Simulation summary

We ran LMBJ on ordered Ba₀.₅Ca₀.₅S (R3̄m) (-0.8% (0001) biaxial strain) and found that its computed smallest valence-to-conduction band gap at the same k-point is 3.595 eV. We ran PET-OMat-S (machine-learned potential) on ordered In₀.₆Al₀.₄P (R3m) and found that its minimum optical phonon frequency ω_min at the Γ point (imaginary modes negative) is 42.39 cm-1, its isotropic average of the lattice thermal conductivity tensor at 300 K is 26.70 W/m-K, its lattice thermal conductivity κ_⊥ (normal to c) at 300 K is 32.44 W/m-K, its κ_L,c(300 K) is 15.22 W/m-K and its κ_l,avg (300 K, no isotope scattering) is 26.78 W/m-K. When osmium tetraphosphide (C222₁) is calculated with DD-RSH-CAM, the computed band gap E_g is 1.21 eV. Measurements on OsP4 (r, CdP4 type, P21/c) find a band gap of 0.4 eV (powder, 300 to 500 K, thermal gap, twice the resistivity activation energy, resistivity vs temperature). We ran BEEF-vdW on In₂CuAsTe₂ (I4̄m2) (remark: without LO-TO splitting) and found that its top zone-centre optical mode is 193 cm-1. We ran GW (G₀W₀@r²SCAN) on magnesium cyanamide (R3̄m) (-1% uniaxial strain parallel to [0001]) and found that its computed band gap E_g is 6.42 eV. We ran rigid-ion Morse (force field) on t-zirconia (P = 15 GPa) (remark: doubtful) and found that its cell volume per atom is 10.5 Å3/atom. When ZrO2 (P42/nmc) at ambient pressure is measured, the volume is 11.13 Å³/atom (diffraction). We ran AM05 on Al2Se5 (I4/m) and found that its stiffness matrix element C13 is 11.31 GPa, its stiffness matrix element C33 is 91.26 GPa, its stiffness matrix element C44 is 18.34 GPa, its Voigt-Reuss-Hill Poisson ratio ν_VRH is 0.111, its polycrystalline longitudinal sound velocity is 3.351 km/s and its speed of sound (shear waves, polycrystal) is 2.216 km/s. We ran r2SCAN on delta′-dititanium nitride and found that its minimum optical phonon frequency ω_min at the Γ point (imaginary modes negative) is 217.2 cm-1. We ran HSE06 on PbMgPAs (I2₁2₁2₁) and found that its computed band gap E_g is 0.76 eV. When Ga₂Pd₃ (I4/mmm) is calculated with r2SCAN, the cell volume per atom is 14.6 Å3/atom. We ran WC on Ni₃Zr₅ (P4/mmm) and found that its density of states within about 0.2 eV of the Fermi energy is 1.058 states/eV per atom. We ran PBE0 on Ge₂BiSbSe₅ (R3m) (remark: doubtful) and found that its computed band gap E_g is 0.59 eV. We ran r2SCAN on BaSbAsO6 (P312) and found that its ΔE_f is -1.98 eV atom⁻¹. We ran PET-OMat-S (machine-learned potential) on CdZr₂N (Cmcm) and found that its VRH shear modulus G is 68.87 GPa, its modulus of elasticity (Hill average) is 172.5 GPa, its Voigt-Reuss-Hill Poisson ratio ν_VRH is 0.253, its polycrystalline longitudinal sound velocity is 5.278 km/s, its speed of sound (shear waves, polycrystal) is 3.037 km/s and its Debye characteristic temperature from elastic data is 389.2 K. We ran r2SCAN on Na2YSbTe4 (P2/m) and found that its mean bond length between the Na site and its 6 nearest neighbours is 3.253 Å. We ran r2SCAN on AlMoB₄ (P6/mmm) and found that its ΔE_f is -0.17 eV atom⁻¹.